Zn3HgSTe3 [P3m1], biaxially strained by +2.4% in the (10-10) plane by GAM → average volume per atom 31.5 Å3/atom
B2 AlNi by PET-MAD-S 1.6 (machine-learned potential) → average volume per atom 11.7 Å3/atom [experiment: volume = 11.96 Å³/atom (diffraction)]
Hf2ZrCaO7 [C2] by PBEsol → average volume per atom 15.2 Å3/atom
MgSn4SeTe4 [I4mm] by PBEsol → average volume per atom 29.2 Å3/atom
Al4NiLaGe2 [R-3m], biaxially strained by +2% in the (0001) plane by HISS+SOC → average volume per atom 19.9 Å3/atom
Mg5Hf [P2/m] by optB86b-vdW → average volume per atom 21.8 Å3/atom
AlNi2La2 [Immm] by HISS → average volume per atom 21.0 Å3/atom
YPSe4 [P-1], at 0.5 GPa by HSE06+D3(BJ) → average volume per atom 24.7 Å3/atom